First-principles data

formula & symmetry & method & result & expt. \\
\hline
Cd5Al2Te8 & I-4m2 & DFT-HSE06 & theoretical min. direct gap 1.98 eV & - \\
NaAlTe$_{2}$ & I$\bar{4}$2d & DFT-HSE06 & theoretical min. direct gap 3.13 eV; density 3.72 g/cm3; E$_{hull}$ (compound itself excluded from the hull) -10 meV atom⁻¹ & - \\
GeSi3O8 & P3221 & DFT-HSE06 & theoretical min. direct gap 6.99 eV; theoretical band gap with SOC 6.94 eV; density 2.97 g/cm3; E$_{hull}$ (compound itself excluded from the hull) 16 meV atom⁻¹ & - \\
AgCd$_{2}$GaS$_{4}$ & Pmn2$_{1}$ & DFT-HSE06 & theoretical min. direct gap 2.22 eV; theoretical band gap with SOC 2.22 eV & band gap = 2.28 eV (single crystal, 297 K, optical absorption edge), band gap = 2.15 eV (300 K) \\